First-principles data

DFT-PBE run on inverse spinel MgGa2O4 (Imma), neutral Ga vacancy (4-fold site), 28-atom cell finished: computed widest gap in the density of states around E_F = 1.804 eV, computed gap between the highest occupied and lowest unoccupied levels = 0.000 eV
DFT (LDA) run on Sc3ThAs4 (Pm-3m), neutral thorium vacancy defect (Vac_Th), 32 atoms/cell finished: density of states N(E) averaged over approximately E_F ± 0.4 eV = 0.262 states/eV per atom
DFT-r2SCAN run on ZnGaInO4 (R3m), magnesium-for-zinc substitution (Mg_Zn), substituted fraction x = 1/7 finished: computed widest gap in the density of states around E_F = 1.916 eV, computed gap between the highest occupied and lowest unoccupied levels = 1.916 eV [measured: undoped ZnGaInO4 (R-3m): band gap = 3.27 eV (powder, optical gap)]
WC run on Co6Ir (R-3) finished: net magnetic moment μ = 1.31 μ_B/atom